compound & symmetry & case & measured & theory & remark & result \\
\hline
ordered AlAs₀.₅Sb₀.₅ & P3m1 & - & - & PBEsol0 & - & calculated minimum direct energy gap 1.768 eV \\
trigonal tellurium & - & biaxial ε∥ = +1.5%, (112̄0) plane & - & PBE+D3(BJ) & - & wavenumber of the lowest-lying optical phonon at the Brillouin zone centre (negative if imaginary) 76.92 cm-1 \\
Pb₂Cr₃Mo₃ & R32 & - & - & PBEsol & - & formation enthalpy 0.5 eV atom⁻¹ \\
PtZn & P63/mmc & - & PtZn (P4/mmm): volume = 14.40 Å³/atom (diffraction) & PBEsol & - & atomic volume 17 Å3/atom \\
Li6LaYSb4 & P2/m & - & - & SevenNet-0+D3(BJ) (machine-learned potential) & without LO-TO splitting & top zone-centre optical mode 346 cm-1 \\
Hf₂CaBaO₆ & P4/mmm & - & - & PBEsol & without LO-TO splitting & top zone-centre optical mode 830 cm-1 \\
ordered W₀.₅Mo₀.₅S₂ & - & 2D sheet, fixed WMoSe₄ cell & - & PBEsol & - & calculated minimum direct energy gap 1.314 eV \\
CeAlSn & I41md & - & - & PBEsol & - & spin polarisation of the electronic states near the Fermi level 83.57 %; highest spin moment of any atom 0.788 μ_B \\
ordered Sc₀.₇₅In₀.₂₅N & Pm3̄m & at p = 20 GPa & - & HSE06 & - & calculated minimum direct energy gap 1.663 eV \\
ordered AlAs₀.₅P₀.₅ & P3m1 & biaxial ε∥ = -1.5%, (101̄0) plane & - & PBE+D3 & - & elastic strain energy 5.006 meV per atom; mean biaxial stress (tension positive) -2.473 GPa \\
Zn4S3Se & P3m1 & +0.5% biaxial strain in the (0001) plane & - & PBEsol & - & elastic strain energy 0.354 meV per atom; mean biaxial stress (tension positive) 0.714 GPa \\
ilmenite-type magnesium metasilicate & - & - & formation enthalpy = -1486.6 kJ/mol (ilmenite, 298 K) & LDA & - & formation enthalpy -3.2 eV atom⁻¹ \\
Co₃Rh & Pm3̄m & - & - & PBE & - & atomic volume 12 Å3/atom \\
CuSi₄ & Ccce & - & - & r2SCAN & - & formation enthalpy 0.4 eV atom⁻¹ \\
NiVSi & F4̄3m & - & - & LDA (VWN) & - & net spin moment 0.3 μ_B/atom \\
ferroelectric orthorhombic hafnium oxide & - & biaxial ε∥ = +1.5%, (001) plane & unstrained HfO2 (P21/c): volume = 11.53 Å³/atom (diffraction) & PBE & - & atomic volume 12 Å3/atom \\
Au2Pb & Fd-3m & +3.6% biaxial strain in the (110) plane & - & SevenNet-0 (machine-learned potential) & without LO-TO splitting & top zone-centre optical mode 151 cm-1 \\
Sn₂NiAuAg₄ & P4̄m2 & fixed Ag₄CuNiSn₂ cell & - & TPSS & doubtful & density of states at the Fermi level 0.389 states/eV per atom \\
c-boron arsenide & - & - & highest zone-centre phonon = 698 cm⁻¹ (zinc blende, single crystal, 294 K, Raman spectroscopy) & r²SCAN+D3(BJ)-ATM & without LO-TO splitting & top zone-centre optical mode 703 cm-1 \\
Cr₂Ba₃O₅F₂ & I4/mmm & - & - & PBE+U & - & highest spin moment of any atom 2.860 μ_B \\
Pt₃NbS₆Se₂ & P2/m & - & - & r²SCAN+rVV10 & doubtful & DOS near EF (about ±0.4 eV) 0.332 states/eV per atom \\
SnPBr & P3m1 & fixed SnAsBr cell & - & r²SCAN+rVV10 & - & wavenumber of the lowest-lying optical phonon at the Brillouin zone centre (negative if imaginary) -26.22 cm-1 \\
W₅Ta₃ & Pmmm & - & - & MACE-MPA-0 (machine-learned potential) & - & wavenumber of the lowest-lying optical phonon at the Brillouin zone centre (negative if imaginary) 84.47 cm-1 \\
CdAu₃ & Pm3̄m & - & - & SCAN & doubtful & average band velocity magnitude at EF 11.44 10⁵ m/s \\